Computed values

compound; space group; system; functional; remark; result; experiment
orthorhombic Sb2Se3; -; -; r²SCAN+D4; -; "longitudinal speed of sound 2.71 km/s; transverse speed of sound 1.52 km/s; Debye temperature 159 K"; Debye temperature 240 K (80 K)
LiBO2; P21/c; -; HSE06+D3; -; formation energy -2.51 eV/atom; formation enthalpy -1032.2 kJ/mol (298.15 K)
Yb-211 (BaYb2CuO5); -; -; B3LYP; of the electrons alone, at long wavelengths; "refractive index 2.07; birefringence 0.0677"; -
LiSrAlF6; P-31c; -; rev-vdW-DF2; -; theoretical least direct gap 7.38 eV; optical gap 10.4 eV (optical absorption edge)
rutile TiO2; P42/mnm; on the r2SCAN structure; HISS; -; theoretical least direct gap 4.10 eV; smallest direct gap 3.2 eV (rutile)
beta-Mg2Si; -; -; vdW-DF2; -; volume 21.9 Å³/atom; volume 21.34 Å³/atom (diffraction)
Na2SiO3; Cmc21; -; GGA-PBEsol; -; theoretical least direct gap 4.21 eV; -
α-K2Hg3Sn2S8; -; on the r2SCAN+rVV10 structure; r²SCANh; -; theoretical band gap 2.15 eV; band gap 2.39 eV (α, orthorhombic)